DFT results

r²SCAN+rVV10 gives CuGa3As2Se2 [No. 115] a net magnetization of 0.00 μ_B/atom.
HSE predicts that yttrium borate [No. 167] has a net magnetization of 0.00 μ_B/atom.
r²SCAN gives Ti3Pd5 [No. 123] a net magnetization of 0.00 μ_B/atom.
r²SCAN gives Mn2Fe21B6 [No. 225] (remark: the magnetic order is undecided) a net magnetization of 1.45 μ_B/atom.
r²SCAN predicts that Mg4Te3Se [No. 221] has a net magnetization of 0.00 μ_B/atom.
r²SCAN predicts that ErMnAl [No. 74] (remark: 4f moments left out) has a net magnetization of 0.00 μ_B/atom.
r²SCAN predicts that Ti3SiC [No. 63] has a net magnetization of 0.00 μ_B/atom.
In the lab, Fe (Im-3m) shows a saturation moment per atom of 2.22 μB (magnetization). r²SCAN gives iron [No. 217] a net magnetization of 2.71 μ_B/atom.